NpTe [Fm-3m]; PBEsol; lattice constant a: 6.103 Å; density: 10.66 g/cm³; mean distance to the nearest neighbour: 3.051 Å [experimental value: a = 6.198 Å (NaCl type)]
Ti4V2Ge5 [Ibam]; HSE12; volume: 14.8 Å³ per atom
Ti3Se2Te4 [P-3m1], in the unit cell of Zr3Se2Te4; HSEsol+SOC; density of states within about 0.2 eV of the Fermi level: 0.327 states/eV per atom
WNi8 [I4/mmm]; r²SCAN+rVV10; volume: 10.8 Å³ per atom
Ta2CaK2O7 [I4/mmm]; PBEsol; energy of formation: -2.80 eV per atom
Ta2CrMn [Fm-3m]; r2SCAN; density: 13.55 g/cm³; mean distance to the nearest neighbour: 2.652 Å; lattice constant a: 6.125 Å; mean distance from the Ta site to its 8 nearest neighbours: 2.652 Å
La3TaS7 [Cmcm], +1% biaxial strain in the (001) plane; PET-OMAD-S+D3(BJ) (machine-learned potential); volume: 22.5 Å³ per atom
SrCuTeO6 [P312]; PBEsol; net moment: 0.11 μB per atom
InPt5Ge [P4/mmm], biaxially strained by +1.5% in the (001) plane; r2SCAN; strain normal to the (001) plane: -1.750 %
NiGe2SeTe2 [I4/mmm], in the unit cell of SnGe2SeTe2; r2SCAN; density of states within about 0.2 eV of the Fermi level: 0.648 states/eV per atom
Zn4RuLu [F-43m]; PET-OMAD-S (machine-learned potential); bulk modulus: 130 GPa
barium dititanate (BaTi2O5) [Pnma], under uniaxial strain of -0.8% in the [010] direction; r2SCAN; lattice constant a: 10.32 Å; lattice constant b: 3.893 Å; lattice constant c: 10.96 Å; density: 4.721 g/cm³; mean distance to the nearest neighbour: 1.945 Å; shortest distance from Ba to its first shell of neighbours: 2.720 Å [experimental value: BaTi2O5 (Pnma): a = 10.238, b = 3.927, c = 10.928 Å (diffraction, on the paper's own axes); unstrained BaTi2O5 (monoclinic, C2): density 5.2 g/cm³ (single crystal)]